DFT results

LAK run on tetragonal Hf2N5Ti2V (I4/mmm) (remark: doubtful: it includes the strain energy of another functional's geometry) finished: energy of formation = -1.62 eV per atom
PBE run on trigonal HgPb2Se3 (P-3m1) finished: volume = 28.0 Å³ per atom
PET-OMat-S (machine-learned potential) run on monoclinic Al2CuTi3 (P2/m), +6.75% shear deformation between [001] and [010] finished: energy relative to the unstrained cell = 12.10 meV/atom, shear stress = 3.746 GPa
PBE run on monoclinic IrPt3Si4 (Pm), +1.2% isotropic strain within the (010) plane finished: volume = 15.2 Å³ per atom
r2SCAN run on WSiC2 (Cm), -0.8% biaxial strain in the (001) plane finished: lattice constant a = 14.23 Å, lattice constant b = 3.086 Å, lattice constant c = 6.431 Å, density = 8.525 g/cm³, mean distance to the nearest neighbour = 1.902 Å, shortest distance from Si to its first shell of neighbours = 1.835 Å
PBE run on wurtzite InN finished: volume = 16.0 Å³ per atom [expt.: volume 15.39 Å³/atom (diffraction)]
PBEsol run on orthorhombic F6Fe2LiNa (Amm2), -1% [001] uniaxial strain finished: longest distance from Fe to its first shell of neighbours = 2.072 Å, mean transverse strain = 0.342 %
rVV10 run on monoclinic Te4TiV (P2/m) finished: mean distance from the Ti site to its 6 nearest neighbours = 2.787 Å
r2SCAN run on monoclinic GeSe6SiSn (Cc) (remark: doubtful) finished: hole mass (harmonic mean over directions) = 0.923 m_e
revPBE run on FePtNi2 (Cmmm) (remark: doubtful: it includes the strain energy of another functional's geometry) finished: energy of formation = -0.08 eV per atom
SevenNet-l3i5 (machine-learned potential) run on orthorhombic O6PbSnZr2 (Pmm2), -0.75% [010] uniaxial strain finished: energy relative to the unstrained cell = 0.379 meV/atom, uniaxial stress, positive in tension = -1.053 GPa
LDA run on B2 AlIr (Pm-3m) finished: volume = 13.2 Å³ per atom